Calculations on TiS2 in P-3m1 (biaxially strained by +3% in the (0001) plane) with GFN1-xTB (tight binding) (remark: doubtful: it relaxed to a cell whose proportions differ from the given one's by over 8%; without LO-TO splitting) yield a top optical phonon of 301 cm-1.

Calculations on CdZnH2F2 in Cmmm with PET-MAD-S 1.6+D3(BJ) (machine-learned potential) (remark: without LO-TO splitting) yield a top optical phonon of 1480 cm-1.

With PET-OMat-S (machine-learned potential), we obtain for Pb4GeSn3 in Cm (remark: without LO-TO splitting) a top optical phonon of 176 cm-1.

Calculations on ZnAl7 in P4/mmm with PET-OMAD-S (machine-learned potential) (remark: without LO-TO splitting) yield a top optical phonon of 303 cm-1.

With MACE-MPA-0 (machine-learned potential), we obtain for LaYTi2O6 in Fm-3m (remark: without LO-TO splitting) a top optical phonon of 742 cm-1.

Calculations on SnPb3Te4 in R3m with PET-OMat-S (machine-learned potential) (remark: without LO-TO splitting) yield a top optical phonon of 80 cm-1. Experimentally, Sn0.25Pb0.75Te (alloy, Fm-3m) has a highest zone-centre phonon of 35.7 cm⁻¹ (film, 300 K, infrared reflectivity).

Calculations on SiGe in P2_1/m (biaxially strained by +2% in the (001) plane) with MACE-MPA-0 (machine-learned potential) (remark: without LO-TO splitting) yield a top optical phonon of 399 cm-1. Experimentally, Si0.5Ge0.5 (diamond-type random alloy, Fd-3m) has a highest zone-centre phonon of 490 cm⁻¹ (film, 300 K, Raman scattering).

With r2SCAN, we obtain for InGa2Sb3 in C222 (remark: without LO-TO splitting) a top optical phonon of 213 cm-1.

Calculations on baddeleyite-type TiO2 with MACE-MPA-0 (machine-learned potential) (remark: without LO-TO splitting) yield a top optical phonon of 727 cm-1. In the lab, TiO2 (rutile, P42/mnm) shows a highest zone-centre phonon of 826 cm⁻¹ (single crystal, B2g mode).

Calculations on CsKPb2Cl6 in P4/mmm with PET-OMat-S+D3(BJ) (machine-learned potential) (remark: without LO-TO splitting) yield a top optical phonon of 255 cm-1.

Calculations on Sn5STe4 in I4/mmm with AM05 (remark: without LO-TO splitting) yield a top optical phonon of 178 cm-1.

Calculations on NiSi2 in Fm-3m with SevenNet-l3i5 (machine-learned potential) (remark: without LO-TO splitting) yield a top optical phonon of 274 cm-1.

Calculations on anti-Ruddlesden-Popper Ba4Sb2O in I4/mmm with PBE (remark: without LO-TO splitting) yield a top optical phonon of 188 cm-1.

Calculations on Cs2SiF6 in Fm-3m with r2SCAN (remark: without LO-TO splitting) yield a top optical phonon of 719 cm-1. Measurements on it find a highest zone-centre phonon of 723 cm⁻¹ (powder, infrared absorption in Nujol mull).

With PET-OMat-S (machine-learned potential), we obtain for Ni4GeSi3 in R3 (remark: without LO-TO splitting) a top optical phonon of 357 cm-1.

Calculations on InGa2PAs2 in P3m1 (uniaxial [11-20] strain of +2%) with PBE (remark: without LO-TO splitting) yield a top optical phonon of 311 cm-1.

With PET-OMat-S (machine-learned potential), we obtain for HfV3O8 in C2/m (remark: without LO-TO splitting) a top optical phonon of 774 cm-1.

With MACE-MPA-0 (machine-learned potential), we obtain for Hf5CrN6 in P4/mmm (remark: without LO-TO splitting) a top optical phonon of 582 cm-1.

Calculations on MgZn4O5 in C2/m with r2SCAN (remark: without LO-TO splitting) yield a top optical phonon of 530 cm-1.

With GFN1-xTB (tight binding), we obtain for rhombohedral Bi2Se3 in R-3m (remark: without LO-TO splitting) a top optical phonon of 208 cm-1. In experiments on Bi2Se3 (R-3m), the highest zone-centre phonon is 174 cm⁻¹ (rhombohedral, Raman spectroscopy).

Calculations on ScInSiS in P3m1 with PBE+D3(BJ) (remark: without LO-TO splitting) yield a top optical phonon of 322 cm-1.

With SevenNet-0 (machine-learned potential), we obtain for LiAlSn2O6 in P4/mmm (remark: without LO-TO splitting) a top optical phonon of 809 cm-1.

Calculations on Hf2Au in I4/mmm (-0.75% biaxial strain in the (001) plane) with PET-MAD-S 1.6 (machine-learned potential) (remark: without LO-TO splitting) yield a top optical phonon of 155 cm-1.

Calculations on Hf5C4N in R-3m with MACE-MPA-0 (machine-learned potential) (remark: without LO-TO splitting) yield a top optical phonon of 669 cm-1.

Calculations on α-Al2O3 (at 3 GPa) with PBEsol (remark: without LO-TO splitting) yield a top optical phonon of 749 cm-1. As measured, Al2O3 (corundum, R-3c) at ambient pressure has a highest zone-centre phonon of 751 cm⁻¹ (ceramic, Raman backscattering).

Calculations on CuI in P4/nmm with PET-MAD-S 1.6+D3(BJ) (machine-learned potential) (remark: without LO-TO splitting) yield a top optical phonon of 162 cm-1. Experimentally, CuI (F-43m) has a highest zone-centre phonon of 133 cm⁻¹ (single crystal, 80 K, Raman).

Calculations on ZrMoS4 in P-6m2 with GFN1-xTB (tight binding) (remark: doubtful: it relaxed to a cell whose proportions differ from the given one's by over 8%; without LO-TO splitting) yield a top optical phonon of 364 cm-1.

Calculations on BiCuSeO in P4/nmm (at 7.5 GPa) with PET-OMat-S (machine-learned potential) (remark: without LO-TO splitting) yield a top optical phonon of 448 cm-1.

Calculations on Li2VNbO6 in R-3 with PBE (remark: without LO-TO splitting) yield a top optical phonon of 839 cm-1.

With LDA, we obtain for PbSiS4 in P-4m2 (remark: without LO-TO splitting) a top optical phonon of 552 cm-1.

With LDA, we obtain for AsBN2 in R3m (remark: without LO-TO splitting) a top optical phonon of 1029 cm-1.

Calculations on NbVN2 in P-6 with PET-OMat-S (machine-learned potential) (remark: without LO-TO splitting) yield a top optical phonon of 661 cm-1.